{"compound": "YZn3C2", "space_group": "P6/mmm", "method": "PBEsol", "N(E) within ~0.2 eV of E_F [states/eV per atom]": 0.403}
{"compound": "barium titanate (BaTiO3)", "space_group": "Amm2", "system": "uniaxial [100] strain of +4.5%", "method": "rigid-ion Morse (force field)", "remark": "doubtful", "mean atomic volume [Å3/atom]": 13, "measured": "unstrained BaTiO3 (Amm2): volume 12.85 Å³/atom (diffraction)"}
{"compound": "Ga3InTeSe3", "space_group": "P3m1", "method": "PBE+D3(BJ)", "K_0 [GPa]": 28}
{"compound": "MgPbSeTe", "space_group": "P3m1", "system": "pressure: 1.5 GPa", "method": "WC", "electron effective mass m* [m_e]": 0.39}